Computed values

PBEsol predicts that Al1 Si3 W2 (P4mm, #99) has an average volume per atom of 13.8 Å³/atom.

TM gives Pt1 Ru1 (Pm-3m, #221) an average volume per atom of 14.6 Å³/atom.

rVV10 predicts that Hf2 S1 Se5 Zr1 (Cm, #8) has an average volume per atom of 25.4 Å³/atom.

r2SCAN predicts that Br2 Co1 F2 K2 (C2/m, #12) has an average volume per atom of 22.6 Å³/atom.

PBEsol+D3(BJ) predicts that ordered Si0.5Ge0.1Sn0.4 (I-4m2, #119) (at 8 GPa) has an average volume per atom of 23.1 Å³/atom.

PET-OMat-S+D3(BJ) (machine-learned potential) predicts that Li2CdSiSe4 (I-4) has an average volume per atom of 23.5 Å³/atom.

PBEsol gives Ag1 Cu3 Mg1 Sc1 (R3m, #160) an average volume per atom of 15.2 Å³/atom.

PBEsol gives Ir1 Nb1 (Cmmm, #65) an average volume per atom of 15.7 Å³/atom. In the lab, Ir1 Nb1 (P4/mmm) shows a volume of 15.65 Å³/atom (diffraction).

r2SCAN predicts that MgMoN2 (P63/mmc) (at 12 GPa) has an average volume per atom of 9.3 Å³/atom. Measurements on MgMoN2 (P63/mmc) at ambient pressure find a volume of 9.68 Å³/atom (298 K, diffraction).

PBEsol predicts that ordered Mg0.4Cd0.6Te (I-4m2, #119) (+0.8% uniaxial strain along [100]) has an average volume per atom of 33.9 Å³/atom.

r2SCAN+rVV10 gives B2 F2 O3 Sn1 (P31m, #157) an average volume per atom of 10.2 Å³/atom.

MACE-MPA-0 (machine-learned potential) predicts that Al1 Ga1 N3 Sc1 (Imm2, #44) (-2% biaxial strain in the (001) plane) has an average volume per atom of 9.7 Å³/atom.

r2SCAN predicts that Ba3MgZn2Cu6 (C2/m) has an average volume per atom of 23.1 Å³/atom.

r2SCAN predicts that Au4 Ga1 In3 O8 (P-3m1, #164) has an average volume per atom of 14.1 Å³/atom.

PBEsol gives C3 Nb1 Ta1 V1 (C2, #5) an average volume per atom of 10.3 Å³/atom.

LDA predicts that Cu2HgGeTe2SSe (Cm) (-2.4% uniaxial strain along [001]) has an average volume per atom of 23.7 Å³/atom.